First-principles data

* thallium gallium diselenide (I4/mcm, tetragonal): HSEsol calculated band gap 0.8 eV; vs expt.: TlGaSe2 (monoclinic, C2/c): band gap = 1.95 eV (indirect)
* ZnInGaSe4 (I-4): HSE06 with spin-orbit coupling excess of the least direct gap over the band gap by HSE06 with spin-orbit coupling 0.00 eV, narrowing of HSE06's band gap by spin-orbit coupling 0.14 eV
* ScThS3 (Cmcm, orthorhombic): r2SCAN+rVV10 calculated band gap 0.0 eV
* ScCoAl5 (P4/mmm, tetragonal): r2SCAN density 3.55 g/cm³, energy above competing phases -7 meV/atom, cohesive energy 4.29 eV/atom, states at Fermi level 0.30 per eV per atom
* Mo5Ni4As4 (I4/m, tetragonal), no spin: PBE density 9.28 g/cm³, cohesive energy 4.96 eV/atom, states at Fermi level 0.86 per eV per atom
* Zr4Ir7Sn6 (Im-3m, cubic): PBE magnetic moment 0.0 μB per atom
* NaCd3 (Fm-3m, cubic): r2SCAN formation energy -0.1 eV per atom
* LaGaN2 (I-42d): r2SCAN volume 15 Å³ per atom
* Co2(PO4)F (I41/amd, tetragonal): HSE06 band gap by HSE06 4.39 eV
* Ca2HgTeO6 (P-1, triclinic), gap: HSE06, wavelength: 589, thickness: 500: r2SCAN with independent particles and HSE06's gap, at 589 nm refractive index at 589 nm, if that lies below the direct gap 2.04, birefringence at 589 nm, if that lies below the direct gap 0.126
* PrMg2PdPb (I4/mmm): r2SCAN formation energy -0.7 eV per atom
* Tm3Cu4Ge4 (Immm, orthorhombic): PBE volume 17 Å³ per atom; vs expt.: volume = 17.05 Å³/atom (diffraction)
* Sc2RhAl3 (P63/mmc, hexagonal): r2SCAN magnetic moment 0.1 μB per atom
* Sc4Pt6Al7 (Im-3m, cubic): PBE volume 17 Å³ per atom
* Ca2Hf7O16 (R-3): DD-r2SCANH with spin-orbit coupling calculated band gap 7.0 eV
* Sr3P2N3 (Cmce, orthorhombic): r2SCAN electronic permittivity by r2SCAN 5.65